We ran DFT (PBE) on SrPdTl2 (space group Cmcm) and found that its total magnetic moment per atom is 0.0 μB/atom.
We ran RPBE on LiSr2FeN2 (space group P42/mnm) (compare: mixture) and found that its GGA-RPBE atomic volume is 18.99 A^3/atom, its RPBE formation energy is -0.390 eV atom⁻¹ and its largest atomic magnetic moment calculated with the RPBE functional is 2.31 Bohr magnetons.
We ran DFT (PBE) on LuB2C (space group Pbam) and found that its calculated VBM–CBM gap is 0.0 eV.
When NaAg3Fe2O6 (space group C2/m) is calculated with r²SCAN+U, the largest atomic magnetic moment is 3.64 Bohr magnetons, the saturation magnetization is 0.62 T, the absolute spin polarisation at the Fermi level is 100 % and the lowest energy among non-FM spin configurations, referenced to FM is 36 meV per magnetic atom.
We ran PBE against the same structure on KInO2 (space group I-42d) (compare: structure) and found that its E_PBE − E_PBE(lower structure in the trial's report) is 50 meV per atom.
When LaSb (space group P4/mmm) is calculated with DFT (PBE), the ΔEf is -1.0 eV atom⁻¹. Measurements on LaSb (Fm-3m) find a formation enthalpy of -261.1 kJ/mol (300 K, direct-reaction isoperibol calorimetry).
We ran r2SCAN meta-GGA on Cs2MgGe4 (space group P3m1) and found that its total magnetic moment per atom is 0.0 μB/atom.
When NaMnCl3 (space group R3c) is calculated with r²SCAN+U, the crystallographic density Dx is 2.66 g/cm3. Experimentally, NaMnCl3 (ilmenite type, R-3) has a density of 2.62 g/cm³ (293 K, immersion in toluene).